Simulation summary

Task: estimate the PET-OMat-S (machine-learned potential) result for V3Mn3Sn2 in P-6m2 (remark: without LO-TO splitting).
Answer: highest Γ-point phonon frequency 300 cm^-1

Task: estimate the PET-OMat-S (machine-learned potential) result for Co4HfSi4Zr in C2/m, monoclinic (remark: without LO-TO splitting).
Answer: highest Γ-point phonon frequency 498 cm^-1

Task: estimate the DFT (PBEsol) result for HfO6Sr2Ti in I4/m, tetragonal (at the lattice parameters of Sr2HfZrO6) (remark: without LO-TO splitting).
Answer: highest Γ-point phonon frequency 744 cm^-1

Q: What does PET-OMat-S (machine-learned potential) give for TaNb4N5 in C2/m (remark: without LO-TO splitting)?
A: The highest Γ-point phonon frequency is 619 cm^-1.

Task: estimate the PET-OMat-S (machine-learned potential) result for Mo4GaTe8 in F-43m (remark: without LO-TO splitting).
Answer: highest Γ-point phonon frequency 269 cm^-1

Q: What does PET-MAD-S 1.6 (machine-learned potential) give for C3Ge2Sn5 in P3m1, trigonal (remark: without LO-TO splitting)?
A: The highest Γ-point phonon frequency is 625 cm^-1.

Q: What does DFT (PBEsol) give for Ca2MnO8Ti2 in C2/m, monoclinic (+1% (001) biaxial strain) (remark: without LO-TO splitting)?
A: The highest Γ-point phonon frequency is 666 cm^-1.

Task: estimate the GFN1-xTB (tight binding) result for IrNi3Si4 in Cc, monoclinic (remark: without LO-TO splitting).
Answer: highest Γ-point phonon frequency 362 cm^-1

Task: estimate the GFN1-xTB (tight binding) result for Ni3Si in Pm-3m (+3.6% biaxial strain in the (111) plane) (remark: without LO-TO splitting).
Answer: highest Γ-point phonon frequency 157 cm^-1

Q: What does SevenNet-0 (machine-learned potential) give for O6Pb2SnZr in I4/m, tetragonal (remark: without LO-TO splitting)?
A: The highest Γ-point phonon frequency is 729 cm^-1.

Task: estimate the PET-MAD-S 1.6 (machine-learned potential) result for Ta3W4 in R3, rhombohedral (remark: without LO-TO splitting).
Answer: highest Γ-point phonon frequency 165 cm^-1

Q: What does DFT (PBE) give for Al3BiPSb in P3m1, trigonal (remark: without LO-TO splitting)?
A: The highest Γ-point phonon frequency is 402 cm^-1.

Q: What does PBE+D3(BJ) give for MoSeTe in P-3m1, trigonal (-1.2% (0001) biaxial strain) (remark: without LO-TO splitting)?
A: The highest Γ-point phonon frequency is 325 cm^-1.

Q: What does PBE+D3(BJ) give for MoS3SeW in P3m1, trigonal (biaxially strained by +1% in the (0001) plane, cell otherwise fixed) (remark: without LO-TO splitting)?
A: The highest Γ-point phonon frequency is 438 cm^-1.

Task: estimate the r2SCAN meta-GGA result for GaLu5N8Y2 in P4/mmm, tetragonal (remark: without LO-TO splitting).
Answer: highest Γ-point phonon frequency 590 cm^-1

Task: estimate the PET-OMat-S (machine-learned potential) result for PdIrSi in P-62m (remark: without LO-TO splitting).
Answer: highest Γ-point phonon frequency 379 cm^-1

Task: estimate the PET-OMAD-S (machine-learned potential) result for O5Ta2 in Cmmm, orthorhombic (-1.6% (001) biaxial strain) (remark: without LO-TO splitting).
Answer: highest Γ-point phonon frequency 903 cm^-1

Task: estimate the GFN1-xTB (tight binding) result for CSn7 in P-43m, cubic (biaxially strained by -4.5% in the (001) plane, cell otherwise fixed) (remark: without LO-TO splitting).
Answer: highest Γ-point phonon frequency 587 cm^-1

Task: estimate the DFT (PBEsol) result for cubic F2Sr (remark: without LO-TO splitting).
Answer: highest Γ-point phonon frequency 284 cm^-1
In the lab, it shows a highest zone-centre phonon of 383 cm⁻¹ (fluorite, 300 K).

Q: What does PBE+D3(BJ) give for BiLi6P in P-6m2, hexagonal (+1.5% (0001) biaxial strain) (remark: without LO-TO splitting)?
A: The highest Γ-point phonon frequency is 507 cm^-1.

Q: What does DFT (PBE) give for GeSi3 in P3m1, trigonal (-2.4% (0001) biaxial strain) (remark: without LO-TO splitting)?
A: The highest Γ-point phonon frequency is 509 cm^-1.
In the lab, Si0.75Ge0.25 (diamond-type random alloy, Fd-3m) shows a highest zone-centre phonon of 502 cm⁻¹ (film, 300 K, Raman scattering).

Q: What does PET-OMat-S (machine-learned potential) give for GeI3Rb in P21/m, monoclinic (remark: without LO-TO splitting)?
A: The highest Γ-point phonon frequency is 173 cm^-1.

Task: estimate the PET-OMat-S (machine-learned potential) result for MoTa in Pm-3m, cubic (shear strain of +1.8% between the [001] and [110] directions) (remark: without LO-TO splitting).
Answer: highest Γ-point phonon frequency 222 cm^-1

Task: estimate the CHGNet 0.3.0 (machine-learned potential) result for TaSbO5 in I4mm (remark: without LO-TO splitting).
Answer: highest Γ-point phonon frequency 941 cm^-1